First-principles data

compound & symmetry & system & experiment & method & remark & result \\
\hline
ZnFeCr₃AlSe₈ & R3m, #160 & - & - & DFT-PBEsol & not the ground state & cell volume per atom 20.2 Å³/atom \\
C₈H₁₈N₂Te₄ & C2/m, #12 & +1.5% biaxial strain parallel to (100) & - & HSE06+D3(BJ) & - & calculated direct gap Eg,dir 1.767 eV; hole conductivity effective mass (directional harmonic mean) 1.046 m_e \\
Co₂Fe & I4/mcm, #140 & - & - & DFT-PBEsol & - & net magnetization 1.56 μB per atom \\
CaRhAs & P42/mmc & - & - & DFT (r2SCAN) & - & cell volume per atom 25.1 Å³/atom \\
ZrSHCl & R3m, #160 & - & - & rVV10 & - & cell volume per atom 17.3 Å³/atom \\
MnFe₅CoGe & P2/m, #10 & +3% biaxial strain parallel to (100) & - & DFT-PBEsol & - & calculated E_gap 0.00 eV \\
K₄HClBr₂ & P2/m, #10 & - & - & DFT-PBEsol & - & cell volume per atom 31.2 Å³/atom \\
C4H10Br2CuN10 & P-1 & at 4 GPa & - & HSEsol & - & net magnetization 0.04 μB per atom \\
Mn₂Zn₅Ga & Pbam, #55 & - & - & DFT-PBEsol & - & polycrystalline longitudinal sound velocity 4.937 km s⁻¹; vt (polycrystal) 2.791 km s⁻¹; Debye temperature (elastic) 391.7 K \\
AuAgSn₄ & I4̄m2, #119 & - & - & LAK & - & DOS near EF (about ±0.2 eV) 0.434 states/eV per atom \\
ZrPt₂In₅ & I4/mmm, #139 & - & - & WC & - & DOS near EF (about ±0.2 eV) 0.308 states/eV per atom \\
Heusler MnCo₂Si & - & +1% biaxial strain parallel to (111) & unstrained MnCo2Si (Heusler, Fm-3m): ordered moment = 3.57 μB (for Mn) & DFT-PBEsol & - & DOS near EF (about ±0.2 eV) 0.306 states/eV per atom; average electron speed at the Fermi level 5.130 10⁵ m/s; spin polarization near the Fermi level 98.32 %; maximum site-projected spin moment 2.951 Bohr magnetons; energy difference ΔE with respect to the unstrained lattice 3.322 meV per atom; mean in-plane stress (negative in compression) 4.924 GPa \\
Au2MgZn & P4/mmm & on the lattice of Au2AgZn & - & DFT (r2SCAN) & - & mean nearest-neighbor separation 2.799 Å; mean bond length between the Mg site and its 12 nearest neighbours 2.894 Å \\
NaCrF₆ & Fm3̄m, #225 & - & - & DFT-PBEsol & - & spin polarization near the Fermi level 100 %; maximum site-projected spin moment 0.972 Bohr magnetons \\
SbGa₂NAs₂ & Imm2, #44 & - & - & SevenNet-l3i5 (machine-learned potential) & - & ΔEf 0.02 eV per atom \\
K₂Sn₄SeS₇ & P1, #1 & +3% biaxial strain parallel to (010) & - & PET-OMAD-S (machine-learned potential) & - & cell volume per atom 30.6 Å³/atom \\
BTe & Fmm2, #42 & +3.38% shear, axes [010] and [100] & - & hybrid DFT (HSE06) & doubtful & hole conductivity effective mass (directional harmonic mean) 0.280 m_e \\
GaAlSe₃ & Cmc2₁, #36 & -1.2% biaxial strain parallel to (010) & - & r²SCAN+D3(BJ) & - & d_max from Al to its first coordination shell 2.610 Å; strain perpendicular to the (010) plane 0.726 % \\
Ag₆SnSO₈ & I4₁/amd, #141 & +2% biaxial strain parallel to (110) & - & DFT (r2SCAN) & - & unit cell dimension a 7.068 Å; cell parameter along the c axis 18.95 Å; mass density 6.503 g/cm^3; mean nearest-neighbor separation 1.919 Å; shortest bond length from S to its first coordination sphere 1.484 Å; d_max from S to its first coordination shell 1.484 Å \\
FePtO3 & R-3 & - & - & MS-PBEl & not the ground state & DOS near EF (about ±0.2 eV) 0.808 states/eV per atom; maximum site-projected spin moment 3.652 Bohr magnetons \\
Rb2MnI4 & I4/mmm & - & - & DFT (LDA) & not the ground state & c44 2.02 GPa; maximum site-projected spin moment 4.145 Bohr magnetons; Poisson's ratio from the Hill-averaged bulk and shear moduli 0.360; polycrystalline longitudinal sound velocity 2.367 km s⁻¹; vt (polycrystal) 1.107 km s⁻¹; Debye temperature (elastic) 109.7 K \\
ordered In₀.₄Al₀.₆P & R3m, #160 & - & - & hybrid DFT (HSE06) & - & calculated direct gap Eg,dir 2.618 eV \\
Sr₂MgO₂I₂ & C2/m, #12 & - & - & DFT (r2SCAN) & - & cell volume per atom 25.1 Å³/atom \\
Rn & Fm-3m & started as R-3m & - & PET-MAD-S 1.6+D3(BJ) (machine-learned potential) & - & cell volume per atom 66.5 Å³/atom \\
B19 MoIr & - & - & volume = 14.64 Å³/atom (diffraction) & hybrid DFT (HSE06) & - & cell volume per atom 14.5 Å³/atom \\
AlRhCu₂Ni₂ & Imm2, #44 & - & - & DFT-PBEsol & - & ΔEf -0.11 eV per atom \\
HfSiO4 & F-43m & -2.4% uniaxial strain along [110] & - & G0W0+BSE & - & ground-state direct-exciton binding energy 1.245 eV; refractive index at 589 nm including excitonic effects 1.583 \\
Sn₃ZnSe₄ & R3̄m, #166 & - & - & DFT-PBEsol & - & DOS near EF (about ±0.2 eV) 0.100 states/eV per atom \\
In₂Ga₂AsSb₃ & P3m1, #156 & - & - & DFT-PBEsol & without LO-TO splitting & highest optical phonon frequency at Γ 212 cm-1 \\
MgV₂O₅ & Cmcm, #63 & +2.4% [001] uniaxial strain, lateral dimensions fixed & - & vdW-DF-cx & - & net magnetization 0.25 μB per atom \\
KBiSTe & P2₁/m, #11 & - & - & PET-OMAD-S+D3(BJ) (machine-learned potential) & - & energy difference ΔE with respect to the R3m arrangement having 33% dissimilar-atom pairs 3.542 meV per atom \\
Pt3Zn4 & R-3m & - & - & DFT (r2SCAN) & - & ΔEf -0.51 eV per atom \\